Measurements on unstrained MoO3 (Pnma) find a volume of 12.68 Å³/atom (diffraction). With rev-vdW-DF2, we obtain for ε-molybdic oxide (+3% uniaxial strain parallel to [100]) a volume of 12.9 Å³ per atom.
Calculations on Zn2CuGaSe4 [Amm2] with PBEsol yield a volume of 22.1 Å³ per atom.
With MACE-MPA-0+D3(BJ) (machine-learned potential), we obtain for CdHgZn3Se5 [Imm2] (+1% biaxial strain in the (001) plane) a volume of 25.4 Å³ per atom.
Calculations on NbGe2 (niobium digermanide) [#139] with MACE-MPA-0 (machine-learned potential) yield a volume of 16.7 Å³ per atom.